compound	space group	case	functional	remark	result	measured
ZrIrCo5Ge6	Cmm2	-	DFT (PBEsol)	-	density of states within about 0.4 eV of the Fermi level 0.667 states/eV per atom	-
rocksalt ZrS	-	-	DFT (r2SCAN)	-	volume 17.8 Å³ per atom	ZrS (P4/nmm): volume = 19.88 Å³/atom (diffraction)
InScAl2Sb4	Pmm2	-	DFT (PBE)	-	electron effective mass 0.61 electron masses	-
fcc Al	-	-	EAM (force field)	-	volume 16.6 Å³ per atom	volume = 16.41 Å³/atom (diffraction)
AlB3N4	Imm2	-	r2SCAN+D3(BJ)-ATM	-	volume 10.4 Å³ per atom	-
WNbS4	P2_1/m	at p = 6 GPa	DFT (LDA)	-	density of states within about 0.4 eV of the Fermi level 0.363 states/eV per atom	-
Sn3Ge	C2/m	-0.75% uniaxial strain along [100]	DFT (PBEsol)	-	volume 24.8 Å³ per atom	-
WSe3	Pm-3m	-	DFT (r2SCAN)	-	bulk modulus 83 GPa	-
SrZn2	Fd-3m	-	revPBE	-	density of states within about 0.2 eV of the Fermi level 0.726 states/eV per atom	-
antifluorite Mg2Pb	-	keeping the Mg2Sn lattice	DFT (PBEsol)	-	shear modulus (Hill average) 26.87 GPa; Young's modulus (Hill average) 67.69 GPa; elastic constant C11 77.42 GPa; elastic constant C12 31.61 GPa; elastic constant C44 29.90 GPa; Poisson's ratio (Hill average) 0.259	unstrained Mg2Pb (Fm-3m): shear modulus = 28.3 GPa, Young's modulus = 68.2 GPa, C11 = 71.7 GPa, C12 = 22.1 GPa, C44 = 30.9 GPa, Poisson's ratio = 0.21
GeO2	P6_222	keeping the TiO2 lattice	DFT (PBEsol)	-	calculated band gap 1.40 eV	unstrained GeO2 (amorphous): optical gap = 5.63 eV
LiBiHf2O6	I-42m	at p = 16 GPa	DFT (PBEsol)	-	calculated smallest direct gap 2.351 eV	-
AuInNF	R3m	-	PET-MAD-S 1.6 (machine-learned potential)	doubtful: it includes the strain energy of another functional's geometry	formation energy -0.23 eV per atom	-
NaFeAs	P4/nmm	(001) biaxial strain, ε = -2%	DFT (PBE)	-	magnetic moment 0.00 μB per atom	-
InGaPAs	P3m1	-	HSE06@PBE	-	calculated smallest direct gap 1.016 eV	-
CaTiO3	Pm-3m	keeping the CaSnO3 lattice	DFT (PBEsol)	-	calculated band gap 1.62 eV	CaTiO3 (Pnma): band gap = 3.4 eV (n-type)
Ta6BSi2	P-62m	-	PET-OMat-S (machine-learned potential)	-	volume 15.5 Å³ per atom	-
tetragonal Sr2MgWO6	-	-	HSEsol	-	calculated smallest direct gap 4.301 eV	optical gap = 3.6 eV (at room temperature, from the onset of optical absorption)
α-PbF2	Pnma	-	DFT (PBEsol)	-	lowest optical phonon at the zone centre (negative if imaginary) 22.79 cm⁻¹; mean electronic relative permittivity 3.702; long-wavelength refractive index (mean over directions) 1.924	refractive index = 1.83 (orthorhombic, powder, average index); PbF2 (phase not stated): electronic permittivity = 3.08
GaAl2As3	Cmcm	at p = 4 GPa	DFT (PBEsol)	-	density of states within about 0.4 eV of the Fermi level 0.377 states/eV per atom	-
rocksalt YSe	-	(001) plane strained biaxially by +2.4%, remaining dimensions unchanged	WC	-	density of states within about 0.2 eV of the Fermi level 0.546 states/eV per atom; mean Fermi velocity 7.675 10⁵ m/s	-
MoPt2Si3	Pmc2_1	-	PET-OMAD-S (machine-learned potential)	-	formation energy -0.70 eV per atom	-
gamma-TiCu	P4/nmm	-	LDA (VWN)	-	density of states within about 0.2 eV of the Fermi level 0.600 states/eV per atom; mean Fermi velocity 3.855 10⁵ m/s	-
ZrTi3NbN5	I4mm	(001) biaxial strain, ε = -1.2%	DFT (r2SCAN)	-	volume 10.2 Å³ per atom	-
In3Ga2AlP6	Cm	+2% [100] uniaxial strain, lateral dimensions fixed	DFT (PBEsol)	-	hole mass (harmonic mean over directions) 0.183 m_e; energy relative to the unstrained cell 3.901 meV/atom; uniaxial stress, positive in tension 2.798 GPa	-
CdMnFe4O8	F-43m	-	DFT (r2SCAN)	-	largest spin moment on one atom 4.330 μB	-
Y2O2Se	I4/mmm	-	DFT (PBEsol)	-	lattice constant a 3.782 Å; lattice constant c 11.94 Å; density 5.616 g/cm³; mean distance to the nearest neighbour 2.410 Å	-
Pd2Ni6GeSi7	Pm	-	DFT (PBEsol)	-	calculated band gap 0.00 eV	-
hcp Ir	-	-	TPSS	-	lowest optical phonon at the zone centre (negative if imaginary) 122.7 cm⁻¹	-
W2MoSi4Ge2	C2	(001) biaxial strain, ε = -2.4%	DFT (PBE)	-	lattice constant a 4.571 Å; lattice constant b 7.956 Å; lattice constant c 6.816 Å; density 9.662 g/cm³; mean distance to the nearest neighbour 2.602 Å; shortest distance from W to its first shell of neighbours 2.612 Å	-
CaFe2ZrO6	R3	-	DFT (LDA)	doubtful: it includes the strain energy of another functional's geometry	formation energy -2.51 eV per atom	-
hexagonal Y2O3	P-3m1	(10-10) biaxial strain, ε = +2%	CHGNet 0.3.0 (machine-learned potential)	-	lowest optical phonon at the zone centre (negative if imaginary) 113.0 cm⁻¹	-